{"formula": "ordered PbS₀.₅Se₀.₅", "case": "freestanding sheet, biaxially strained in plane by +0.75%", "xc": "PBEsol", "remark": "doubtful", "ionization potential (IP) [eV]": 4.50}
{"formula": "ordered Hf₀.₇₅Zr₀.₂₅S₂", "sg": "P4̄m2", "xc": "PBE", "lattice constant a [angstrom]": 4.384, "cell length c [angstrom]": 12.82, "theoretical density [g/cc]": 5.952, "⟨d_NN⟩ [angstrom]": 2.535}
{"formula": "VPO₅ (vanadium oxyphosphate)", "sg": "C2/m", "xc": "PBEsol", "atomic volume [Å³ per atom]": 11.8, "expt.": "VPO5 (Pnma): volume = 11.87 Å³/atom (diffraction)"}
{"formula": "LiNbO3-type magnesium metatitanate", "xc": "r2SCAN", "theoretical density [g/cc]": 3.916, "⟨d_NN⟩ [angstrom]": 1.888, "lattice constant a [angstrom]": 5.069, "cell length c [angstrom]": 13.74, "average of the 6 shortest interatomic distances from the Ti site [angstrom]": 1.995, "expt.": "a = 5.077, c = 13.716 Å (LiNbO3-type, quenched from 21 GPa and 1600 °C, measured at ambient pressure, powder X-ray diffraction); MgTiO3 (R-3): density = 3.85 g/cm³"}